Simulation summary

| Crystal | Space group | Case | Functional | Remark | Result | measured |
|---|---|---|---|---|---|---|
| CaCu₂GeSe₄ | I4̄2m, no. 121 | - | r2SCAN | - | mh* (harmonic average over directions) 0.758 m₀ | - |
| Al₃Ga₂NSb₄ | R3m, no. 160 | - | HSE06 | - | electronic density of states near the Fermi level (within about 0.2 eV) 0.075 states/eV per atom | - |
| Eu2HgSeTe2 | I4/mmm | - | SevenNet-l3i5 (machine-learned potential) | without LO-TO splitting | maximum zone-center phonon frequency (no LO-TO splitting) 158 cm⁻¹ | - |
| C₆H₁₀Cl₄N₄Ni | P1̄, no. 2 | - | r²SCAN+rVV10 | - | calculated energy band gap 1.24 eV | - |
| LiCN | Pnma | +1.2% shear strain between [001] and [010] | r2SCAN | - | average electron effective mass 1.07 m₀ | - |
| Hf₂Ru | I4/mmm, no. 139 | - | PBEsol | - | formation energy -0.45 eV/atom | - |
| Co3RuAg6Cu6 | Pm | - | PBEsol | - | mean atomic volume 13.4 A^3/atom | - |
| Sr3GeO | Pnma | at 6 GPa | GLLB-SC | - | calculated lowest direct band-gap energy E_dir 0.907 eV | - |
| BaSe₃Zr | I4/mcm, no. 140 | - | r2SCAN | - | mean atomic volume 28.5 A^3/atom | - |
| C₂H₂Cl₄ | P2₁/c, no. 14 | - | r²SCAN+D3(BJ) | doubtful | mh* (harmonic average over directions) 3.093 m₀ | - |
| CoFe₅Ni₃Pt | P4mm, no. 99 | ε_biax = -1.6% in the (001) plane | PBEsol | - | calculated energy band gap 0.00 eV | - |
| AlAu₂Ca₂Ga₃ | Cm, no. 8 | at 2 GPa | SevenNet-0 (machine-learned potential) | - | mean atomic volume 19.8 A^3/atom | - |
| Co₂In₂Ni | R3m, no. 160 | - | HSE12 | - | electronic density of states near the Fermi level (within about 0.2 eV) 0.191 states/eV per atom; spin polarisation near the Fermi level -12.35 %; maximum site-projected spin moment 1.992 μB | - |
| Ag₉Zn | Pmmm, no. 47 | - | PET-MAD-S 1.6 (machine-learned potential) | - | mean atomic volume 17.1 A^3/atom | - |
| CrMnPt₆ | P4/mmm, no. 123 | - | PBEsol | - | formation energy -0.28 eV/atom | - |
| AgBiSn | Fddd, no. 70 | - | PET-OMat-S (machine-learned potential) | - | mean atomic volume 26.0 A^3/atom | - |
| C₃N₆ScY | Cm, no. 8 | - | TASK | - | median optical transition energy 7.618 eV | - |
| Ba₅Ga₅Sn | P6̄m2, no. 187 | biaxially strained by +3.6% in the (0001) plane, cell otherwise fixed | HSE06 | - | electronic density of states near the Fermi level (within about 0.4 eV) 0.340 states/eV per atom; total energy per atom referenced to zero strain 17.66 meV atom⁻¹; mean in-plane stress σ∥ (positive = tensile) 1.402 GPa | - |
| Au₃Mn₂Pt₃ | Pmmm, no. 47 | - | r2SCAN | - | lowest zone-center optical phonon frequency (negative if imaginary) 68.20 cm⁻¹ | - |
| MnO₈Zr₃ | R3̄m, no. 166 | fixed MnRh₃O₈ cell | rev-vdW-DF2 | - | nearest-neighbor distance averaged over all atoms 1.962 Å; average of the 6 shortest interatomic distances from the Zr site 2.061 Å | - |
| Hf₂NbS₁₀Zr₂ | P3m1, no. 156 | - | r²SCAN+D3(BJ) | - | lattice parameter a 3.593 Å; c-axis lattice parameter 29.24 Å; D_calc 4.841 g/cm³; nearest-neighbor distance averaged over all atoms 2.533 Å; shortest Nb–X distance (X in the first shell) 2.518 Å; maximum first-shell Nb–neighbour separation r_max 2.518 Å | - |
| N₈Si₅Sn | Pm, no. 6 | - | PET-OMat-S (machine-learned potential) | - | bulk modulus B 176 GPa | - |
| PtVMoTe6 | Cm | - | OFR2 | doubtful: it includes the strain energy of another functional's geometry | formation energy -0.34 eV/atom | - |
| C₁₄H₁₄Cl₂N₂OZn | P1̄, no. 2 | at 1 GPa | r²SCAN+D3(BJ) | - | lattice parameter a 7.324 Å; unit-cell parameter b 8.897 Å; c-axis lattice parameter 10.40 Å; D_calc 1.797 g/cm³; nearest-neighbor distance averaged over all atoms 1.232 Å; shortest O–X distance (X in the first shell) 1.328 Å | C14H14Cl2N2OZn (P-1): a = 7.981, b = 16.462, c = 19.508 Å (single crystal, 293 K, single-crystal X-ray diffraction, on the paper's own axes) |